Computed values

formula; symmetry; case; experiment; method; remark; result
chalcopyrite ZnGeAs2; -; +3.6% biaxial strain in the (001) plane; -; r2SCAN; -; lowest optical phonon at the zone centre (negative if imaginary) 75.47 cm⁻¹
ordered Zr0.25Ti0.75S2; R-3m; at 6 GPa; -; r2SCAN; without LO-TO splitting; top optical phonon 401 cm⁻¹
CsK2P; Fm-3m; -; -; r²SCAN+D3(BJ); -; mean electron mass 0.39 electron masses
In2Ga2BSb5; I-4m2; -; -; LAK; doubtful: it includes the strain energy of another functional's geometry; energy of formation -0.01 eV per atom
Cs3RbHFBr2; Pm; -; -; PBEsol; -; mean electron mass 0.68 electron masses
Ni2PdSn; Cmcm; -; -; PBEsol; without LO-TO splitting; top optical phonon 248 cm⁻¹
ZrAl2Si; Cmcm; -; -; PET-MAD-S 1.6 (machine-learned potential); -; "shear modulus (Hill average) 57.11 GPa; Young's modulus (Hill average) 144.7 GPa; Poisson's ratio (Hill average) 0.266; longitudinal speed of sound in a polycrystal 6.476 km/s; transverse speed of sound in a polycrystal 3.655 km/s; elastic Debye temperature 472.4 K"
K2HSeI; P2_1/m; -; -; PET-OMAD-S+D3(BJ) (machine-learned potential); -; volume 29.0 Å³ per atom
Ti3VC2; R-3m; -; -; AM05; -; density of states within about 0.4 eV of the Fermi level 0.672 states/eV per atom
ordered Cd0.75Zn0.25Se; R3m; -; -; PBEsol; -; volume 26.6 Å³ per atom
chalcopyrite AgGaS2; -; +1.5% uniaxial strain along [001], other dimensions held; unstrained AgGaS2 (I-42d): static permittivity 8.41 (average over crystal directions); N12; -; static permittivity 9.5
Cd5Hg3Se4Te4; R3m; -; -; PBEsol; -; "density 6.605 g/cm³; mean distance to the nearest neighbour 2.699 Å; lattice constant a 4.458 Å; lattice constant c 87.21 Å; mean distance from the Hg site to its 4 nearest neighbours 2.733 Å"
Pb3Sn2SeTe4; I4mm; -; -; PBEsol; without LO-TO splitting; top optical phonon 121 cm⁻¹
Tl2SBr2Cl4; I4/mmm; -; -; HSE06; -; energy of formation -0.49 eV per atom
spinel Si3N4; -; +1.5% uniaxial strain along [111]; unstrained Si3N4 (P63/m): volume 10.40 Å³/atom (295 K, diffraction); PET-OMat-S (machine-learned potential); -; volume 8.5 Å³ per atom
BaSrIr2Ge6; Amm2; -; -; r2SCAN; -; volume 20.8 Å³ per atom